| crystal | space group | functional | remark | magnetic moment [μB per atom] | lab value |
|---|---|---|---|---|---|
| Cr3B4 | Immm, orthorhombic | PBE0 | in its own antiferromagnetic order | 0.00 | - |
| TiAu2 | I4/mmm, tetragonal | RPBE | in its own antiferromagnetic order | 0.00 | - |
| berthierite (FeSb2S4) | Pnma, orthorhombic | r2SCAN+D3 | D3 may have made this false; in its own antiferromagnetic order | 0.00 | - |
| Nb | Im-3m | vdW-DF2 | - | 0.00 | - |
| CePt | Cmcm, orthorhombic | r2SCAN0 | in its own antiferromagnetic order | 0.00 | - |
| BiCu3O2(SeO3)2Cl francisite | - | r2SCAN+rVV10 | - | 0.20 | - |
| B2 HoRh | - | B3LYP | 4f moments left out | 0.00 | - |
| rock-salt TiN | Fm-3m | DFT (LDA) | - | 0.00 | - |
| rock-salt NbC | - | rVV10 | - | 0.00 | - |
| zircon-type EuVO4 | - | vdW-DF-cx | - | 1.00 | - |
| D022 TaPd3 | I4/mmm, tetragonal | HSEsol | - | 0.00 | - |
| LiYbW2O8 | P2/c, monoclinic | DFT-PBEsol | - | 0.08 | - |
| B2 RuAl | Pm-3m, cubic | LAK | - | 0.00 | - |
| Zr5Ge3 | P6_3/mcm, hexagonal | BLYP | - | 0.00 | - |
| pseudo-hollandite TlCr5Se8 | - | revTPSS | - | 0.21 | - |
| marcasite CrSb2 | - | rev-vdW-DF2 | in its own antiferromagnetic order | 0.00 | CrSb2 (I4/mcm): saturation moment per atom 0.4 μB (saturation moment) |
| L12 FePd3 | Pm-3m, cubic | revTPSS | - | 1.09 | saturation moment per atom 1.09 μB (Cu3Au type, 0 K, ordered state) |
| Sm2Mn3Sb4S12 | C2/m | HSE06+D3 | D3 may have made this false; in its own antiferromagnetic order; 4f moments left out | 0.00 | - |
| ScNi2 | Fd-3m | r2SCAN0 | - | 0.02 | - |
| calcite-type VBO3 | R-3c | BLYP | - | 0.40 | net moment 0.362 μB/atom (from static magnetisation) |
| B20 MnSi | - | revPBE | - | 0.49 | saturation moment per atom 0.2 μB (cubic B20, single crystal, SQUID magnetometry) |
| higher manganese silicide Mn15Si26 | - | vdW-DF-cx | - | 0.00 | - |
| Fe3Al2Si4 | Cmcm, orthorhombic | BEEF-vdW | - | 0.00 | - |
| Gd5Si3 | P6_3/mcm, hexagonal | PBE0 | - | 4.75 | - |
| η-Ti4Ni2O | - | DFT-r2SCAN | - | 0.44 | - |
| Cr2N | P-31m, trigonal | HSE06+D3 | in its own antiferromagnetic order | 0.00 | - |
| TlAgSe2 | P-31m, trigonal | MS2 | - | 0.00 | - |
| DyFeO3 | Pnma | PBE+D3 | in its own antiferromagnetic order; 4f moments left out | 0.00 | - |
| Th2S3 | Pnma, orthorhombic | HSE06+D3 | - | 0.00 | - |
| A15 Nb3Sn | Pm-3n, cubic | revPBE+D3 | - | 0.00 | - |
| FeB-type LaSi | - | BLYP | - | 0.00 | - |
| 9R-BaRuO3 | R-3m | revPBE+D3 | - | 0.01 | BaRuO3 (3C cubic perovskite, Pm-3m): saturation moment per atom 0.16 μB |